Simulation summary

[HSE12] fcc Cu, +1% (110) biaxial strain: density of states within about 0.2 eV of the Fermi level = 0.209 states/eV per atom, mean Fermi velocity = 15.55 10⁵ m/s
[SevenNet-l3i5 (machine-learned potential)] trigonal CN4Ta3Zr2 (P3m1): volume = 11.6 Å³ per atom
[MACE-MPA-0 (machine-learned potential)] tetragonal Ca4GeMn4Sn3 (I4mm), in the Sr4Mn4Sn3Ge lattice: lowest optical phonon at the zone centre (negative if imaginary) = 52.67 cm⁻¹
[r2SCAN] tetragonal CuGeTi (P4/nmm): volume = 14.5 Å³ per atom
[PBEsol] tetragonal Pt2ScSrZn (I-4m2): bulk modulus = 94 GPa
[HSE06] MgTl2ZnF6 (Fm-3m): electron effective mass = 0.46 electron masses
[MS0] tetragonal As3Be4Cs (P4/mmm): electron effective mass = 0.37 electron masses
[LDA] hexagonal GaInO3 (P6_3/mmc), uniaxial strain ε = -0.75% along [11-20]: energy relative to the unstrained cell = 0.360 meV/atom, uniaxial stress, positive in tension = -1.356 GPa
[r2SCAN] Mg2Si (Fm-3m), at 1.5 GPa: volume = 20.6 Å³ per atom; vs experimental value: Mg2Si (Fm-3m) at ambient pressure: volume = 21.22 Å³/atom (diffraction)
[PBEsol] tetragonal AlCd2NaS4 (I-42m), in the NaMg2AlS4 lattice: static dielectric constant = 8.1
[r2SCAN] ScAl3N4 (Amm2), +2% biaxial strain in the (010) plane: longest distance from Sc to its first shell of neighbours = 2.072 Å, strain normal to the (010) plane = -1.223 %
[vdW-DF2] rhombohedral Ge2LaNbO6 (R3) (remark: doubtful: it relaxed to a cell whose proportions differ from the given one's by over 8%): hole mass (harmonic mean over directions) = 1.861 m_e
[WC] monoclinic Cd2Mg2STe3 (Cm), under 1.5 GPa: volume = 29.9 Å³ per atom
[r2SCAN] Mg4Mn4SiGe3 (I4mm): density = 4.496 g/cm³, mean distance to the nearest neighbour = 2.591 Å, lattice constant a = 5.662 Å, lattice constant c = 12.97 Å, mean distance from Si to its 4 nearest neighbours = 2.492 Å, mean distance from Ge to its 4 nearest neighbours = 2.561 Å
[PBEsol] tetragonal LuO4V (I4_1/a), in the ScVO4 lattice: theoretical smallest direct gap = 2.571 eV; vs experimental value: unstrained LuO4V (I41/amd): band gap = 3.87 eV (luminescence excitation spectra)
[TASK] rhombohedral BLaN2 (R-3m): hole mass (harmonic mean over directions) = 0.862 m_e
[r²SCAN+SOC] In5B2Sb3As4 (R3m): density of states within about 0.4 eV of the Fermi level = 0.082 states/eV per atom
[r²SCAN+SOC] orthorhombic F5KZr (Immm): theoretical smallest direct gap = 6.783 eV
[r2SCAN] monoclinic GePb5Sn2 (Pm): volume = 37.8 Å³ per atom
[LC-ωPBE+SOC] tetragonal As2Ga7P2Sb3 (I-4m2): theoretical smallest direct gap = 4.822 eV
[r²SCAN+D3(BJ)-ATM] orthorhombic HfO8SiTi2 (Cmm2): hole mass (harmonic mean over directions) = 2.167 m_e
[PBEsol] orthorhombic Cu2MgTa (Pmmm) (remark: without LO-TO splitting): highest zone-center phonon = 263 cm⁻¹
[BEEF-vdW] MgO (Fm-3m), +1.2% biaxial strain in the (110) plane: theoretical smallest direct gap = 4.403 eV; vs experimental value: unstrained MgO (Fm-3m): band gap = 7.8 eV
[PET-OMat-S (machine-learned potential)] monoclinic Cd3HgS4Sn4 (Cm): shear modulus (Hill average) = 8.68 GPa, Young's modulus (Hill average) = 23.25 GPa, highest zone-centre vibration of the computed cell = 238.0 cm⁻¹, Poisson's ratio (Hill average) = 0.339, longitudinal speed of sound in a polycrystal = 2.443 km/s, transverse speed of sound in a polycrystal = 1.206 km/s